1. CPb2Sn (No. 40), +0.5% biaxial strain in the (001) plane: PET-OMAD-S (machine-learned potential) mean atomic volume 25.7 Å3/atom
2. Cu3Pt (No. 129), +2.4% biaxial strain in the (001) plane: PET-MAD-S 1.6 (machine-learned potential) mean atomic volume 12.6 Å3/atom
3. HgSeTeZn (No. 31): r2SCAN mean atomic volume 28.6 Å3/atom
4. CdPb4S4Se (No. 160), +0.75% uniaxial strain along [11-20]: SevenNet-0 (machine-learned potential) mean atomic volume 26.4 Å3/atom
5. ClHSTi (No. 160), +0.8% biaxial strain in the (0001) plane: CHGNet 0.3.0+D3(BJ) (machine-learned potential) mean atomic volume 14.9 Å3/atom
6. RhSn2 (I4/mcm): MACE-MPA-0 (machine-learned potential) mean atomic volume 20.1 Å3/atom; vs expt.: volume 19.37 Å³/atom (diffraction)
7. γ-tellurium(IV) oxide: HSE06 mean atomic volume 16.4 Å3/atom; vs expt.: volume 15.23 Å³/atom (diffraction)
8. Ge3S2Te4 (P3m1), at 3 GPa: r²SCAN+rVV10 mean atomic volume 23.4 Å3/atom
9. Al5As3Se3 (No. 25), at 1 GPa: r2SCAN mean atomic volume 23.6 Å3/atom
10. Ag4Au5 (No. 139): r2SCAN mean atomic volume 17.4 Å3/atom
11. Pt2Se3Te3Ti (No. 156): rVV10 mean atomic volume 24.7 Å3/atom
12. AgCdHgS4Si (No. 82): r2SCAN mean atomic volume 24.0 Å3/atom